DFT results

lanthanum bismuthide, (001) slab, about 10 Å thick by LDA (VWN) => calculated band-gap energy 0.0 eV
HfSn3O8 (C2/m) by WC => calculated band-gap energy 1.9 eV
cubic titanium hydride (111), 7.7 Å film by r²SCAN => calculated band-gap energy 0.0 eV; vs observed: bulk TiH2 (Fm-3m): band gap 0 eV (metallic, no gap)
Ba2N (R-3m), (11-20) surface, 9.9 Å film by rev-vdW-DF2 => calculated band-gap energy 0.0 eV; vs observed: bulk Ba2N (R-3m): band gap 0 eV (metallic, no gap)